First-principles data

crystal; symmetry; system; theory; remark; calculated band gap [eV]; experiment
Sc3In2AlN6; P3m1; -; LDA; -; 0.57; -
Sr2RuSnO6; Fm-3m; -; r²SCAN; -; 0.00; -
cooperite (platinum monosulfide); -; -; HSE06; -; 1.73; optical gap 0.8 eV (300 K, direct)
MgCdZnO3; Imm2; uniaxial [100] strain of -1.5%; PBE0@PBE; -; 2.93; -
RuCo2Si6; P-3m1; +1% (11-20) biaxial strain; r²SCAN; -; 0.00; -
La3Si2; P4/mbm; ε_biax = -2.4% in the (001) plane, all other strains zero; LDA; -; 0.00; -
MgHg3O4; P3m1; -; BLYP; -; 0.00; -
Pb2TiSnO6; P4mm; +2% uniaxial strain along [110], other dimensions held; LDA; doubtful: it relaxed to a cell whose proportions differ from the given one's by over 8%; 1.52; -
CdZnTe2; P3m1; -; HSE06@PBE; -; 1.46; -
Al2Ga6Te3Se3S2; Pm; 3 GPa; PBE+D3; -; 0.62; -
CaCdS2O8; Amm2; -1.2% uniaxial strain along [100]; HSE06@PBE; -; 5.61; -
SnSiC2; P-4m2; -1.5% (110) biaxial strain; GW (G0W0 from PBE); -; 1.56; -
lanthanum titanium trioxide (LaTiO3); P3m1; with the lattice vectors of LaScO3; r²SCAN; -; 0.00; unstrained LaTiO3 (phase not stated): band gap 0.2 eV (Mott insulating phase, approximate)
aluminium oxide (Al2O3); R3m; -; PW91; -; 4.06; Al2O3 (R-3c): band gap 9.0 eV
CdZnSn2O6; R3; +2.25% uniaxial strain along [0001]; HSE06@PBE; doubtful: the step to a band edge, which was taken from another method's bands, may not hold here; 2.96; -
silver cobaltite (AgCoO2); P4/mmm; -; GGA-PBEsol; not the ground state; 0.00; -
Al2Cu; I4/mmm; -; r²SCAN; -; 0.00; Al2Cu (Al2Cu type, I4/mcm): band gap 0 eV (a metal, no gap)
Cu4Cl3Br; P3m1; +2.4% uniaxial strain along [1-100]; r2SCAN+D3(BJ); -; 1.01; -
HfZrSnS6; P3m1; -; HSE06@PBE; -; 1.92; -
alpha-cristobalite silicon dioxide; P4_12_12; -; GW (G0W0 from PBEsol); -; 8.76; SiO2 (amorphous): band gap 8.9 eV (approximate)
SnSi4C5; P3m1; uniaxial [0001] strain of +1%; WC; -; 0.75; -
CaSnHf2O6; Amm2; -; GGA-PBEsol; -; 2.74; -
In2S2Se; Cc; -4.5% biaxial strain in the (001) plane; PBE+D4; -; 0.19; -
Zr2PtNiGe2; P-4m2; with the lattice vectors of Ti2PtNiGe2; r2SCANh; -; 0.94; -